ReTe2 (F-43m, no. 216) / r2SCAN+rVV10 / atomic volume 24.7 Å^3/atom
NbC (P63/mmc, no. 194) / r2SCAN / atomic volume 11.2 Å^3/atom [measured: NbC (Fm-3m): volume = 11.16 Å³/atom (diffraction)]
Sc2O2Se (P-3m1) / r2SCAN / atomic volume 14.3 Å^3/atom
Tl4OF2 (C2/m, no. 12) / r2SCAN+rVV10 / atomic volume 21.5 Å^3/atom
RbBr2 (I4/mmm) / r2SCAN+rVV10 / atomic volume 38.1 Å^3/atom
Sr3Cu2Si4 (P-62m) / r2SCAN+rVV10 / atomic volume 22.3 Å^3/atom
MoP2Se2 (P63/mmc, no. 194) / r2SCAN+D4 / atomic volume 20.9 Å^3/atom
KOCN (Ima2, no. 46) / r2SCAN+rVV10 / atomic volume 15.4 Å^3/atom
Hg4Pt (Im-3m, no. 229) / r2SCAN / atomic volume 24.8 Å^3/atom [measured: volume = 23.83 Å³/atom (diffraction)]
TiBeO3 (R-3c, no. 167) / r2SCAN / atomic volume 9.0 Å^3/atom
ThIrAs (P63/mmc) / PBE / atomic volume 21.3 Å^3/atom
Ca3N (R-3, no. 148) / r2SCAN / atomic volume 27.6 Å^3/atom
B2O3 (Imm2, no. 44) / r2SCAN / atomic volume 7.4 Å^3/atom [measured: B2O3 (P3121): volume = 9.05 Å³/atom (diffraction)]
VCdAgO4 (Fdd2, no. 43) / r2SCAN / atomic volume 13.6 Å^3/atom [measured: VCdAgO4 (Pnma): volume = 13.29 Å³/atom (diffraction)]
La3P2I (P-3m1, no. 164) / r2SCAN+rVV10 / atomic volume 30.0 Å^3/atom
Cr2CeB6 (Immm, no. 71) / r2SCAN / atomic volume 9.2 Å^3/atom [measured: volume = 9.40 Å³/atom (diffraction)]
LuSiB3O8 (P21/c, no. 14) / r2SCAN / atomic volume 9.3 Å^3/atom
3R-GaCuO2 / r2SCAN / atomic volume 10.9 Å^3/atom [measured: volume = 11.32 Å³/atom (diffraction)]
Mo2NaTe4F (P63/mmc, no. 194) / r2SCAN+rVV10 / atomic volume 24.1 Å^3/atom
Ba3CsGe4 (Pmm2, no. 25) / r2SCAN / atomic volume 34.8 Å^3/atom
Cu4NaKS4 (P2/m, no. 10) / rev-vdW-DF2 / atomic volume 20.2 Å^3/atom
CdCN2 (R-3m, no. 166) / rev-vdW-DF2 / atomic volume 13.3 Å^3/atom [measured: volume = 13.10 Å³/atom (diffraction)]
TiCo2Ni (P4/mmm) / r2SCAN / atomic volume 11.6 Å^3/atom
PbSr3O4 (Fmm2, no. 42) / r2SCAN / atomic volume 17.4 Å^3/atom